trigonal ordered Sn0.75Si0.25 (space group P3m1, No. 156), -1% isotropic strain within the (0001) plane by HSE03 (remark: doubtful: the step to a band edge, which was taken from another method's bands, may not hold here) -> calculated bandgap energy 0.21 eV
ordered MoSe0.5S1.5, sheet by GGA-PBE -> calculated bandgap energy 1.75 eV
trigonal ordered AlSe0.5S0.5 (space group P-3m1, No. 164), with the lattice vectors of Ga2SeS by GW (G0W0@PBE) -> calculated bandgap energy 1.91 eV
monoclinic ordered Sn0.125Si0.875C (space group Pm, No. 6) by GGA-PBE -> calculated bandgap energy 1.51 eV
CsHgAs3O6 (space group R3), +2% biaxial strain in the (0001) plane by HSE06@PBE -> calculated bandgap energy 2.53 eV
hexagonal Be3In (space group P-6m2, No. 187) by r²SCAN -> calculated bandgap energy 0.00 eV
cubic Cs2SnBr6 (space group Fm-3m, No. 225), with the lattice vectors of Cs2SnI6 by PW91 -> calculated bandgap energy 1.75 eV
trigonal Be2BiI (space group P3m1, No. 156) by HSE06 -> calculated bandgap energy 0.29 eV
orthorhombic Pb3SnTe4 (space group Cmmm, No. 65) by PBE0 -> calculated bandgap energy 1.26 eV
tetragonal TiInN2 (space group P4/mmm, No. 123) by r²SCAN -> calculated bandgap energy 0.00 eV
MoSeTe, sheet, uniaxial strain εyy = +1.2%, y in-plane and ⊥ shortest lattice vector by HSE06@PBE -> calculated bandgap energy 1.55 eV
Hf3TaSi8 (space group C222) by r²SCAN -> calculated bandgap energy 0.00 eV
Ga3AlN2As2 (space group P3m1) by TPSS -> calculated bandgap energy 0.00 eV
half-Heusler TiPtGe (space group F-43m) by HSEsol -> calculated bandgap energy 1.58 eV
MgZn3O4 (space group Pm) by GGA-PBE -> calculated bandgap energy 1.25 eV; vs experiment: MgZn3O4 (alloy, P63mc): band gap 3.83 eV (film, optical absorption)
rhombohedral ordered Hg0.5Zn0.5S (space group R3m, No. 160), +2% isotropic strain within the (0001) plane by HSE06@PBE -> calculated bandgap energy 1.26 eV
rhombohedral Zn3HgSeTe3 (space group R3m, No. 160) by PBEsol0 -> calculated bandgap energy 1.32 eV
orthorhombic SnGe2SiO8 (space group Immm, No. 71) by GGA-PBEsol -> calculated bandgap energy 1.75 eV
GaScO3 (space group R-3) by B3LYP -> calculated bandgap energy 6.47 eV
Cd3ZnTe4 (space group Pm) by r²SCAN -> calculated bandgap energy 1.22 eV
monoclinic Bi4NO4Br (space group C2/m, No. 12), with the lattice vectors of Bi4NO4I by GGA-PBEsol -> calculated bandgap energy 0.51 eV
spinel MgIn2O4 (space group Fd-3m, No. 227) by B3LYP -> calculated bandgap energy 3.93 eV
Sn2WMoS8 (space group Pmm2), -1.5% biaxial strain in the (100) plane by rVV10 -> calculated bandgap energy 0.00 eV
rhombohedral ordered Mg0.5Zn0.5O (space group R-3m, No. 166) by PBEsol+D3(BJ) -> calculated bandgap energy 2.34 eV; vs experiment: Mg0.5Zn0.5O (alloy, P63mc): band gap 4.5 eV (film)
Pb3GeO4 (space group Cm) by GGA-PBE -> calculated bandgap energy 1.47 eV
Ge4S7Se (space group R3m), on the lattice of Sn4S7Se by GGA-PBE (remark: doubtful: the gap is so narrow that the bands may be crossed or inverted) -> calculated bandgap energy 0.03 eV
monoclinic B2NP (space group Cm, No. 8) by PBE+D3(BJ) -> calculated bandgap energy 0.00 eV
6H-ZnS, -1.5% isotropic strain within the (0001) plane by HSE06@PBE -> calculated bandgap energy 3.23 eV; vs experiment: unstrained ZnS (6H, P63mc): band gap 3.84 eV
Sn3Se5Te, sheet, with the lattice vectors of Mo3Se5Te by GGA-PBEsol -> calculated bandgap energy 0.00 eV
LiCNS (space group P63mc) by PBEsol0 -> calculated bandgap energy 6.34 eV
tetragonal ordered Hf0.5Ti0.5Se2 (space group P-4m2, No. 115) by TPSS (remark: doubtful: so small a gap may close between the k-points) -> calculated bandgap energy 0.07 eV
orthorhombic InGaPAs (space group Pmm2, No. 25), uniaxial [010] strain of +2.4%, laterally clamped by r²SCAN -> calculated bandgap energy 0.30 eV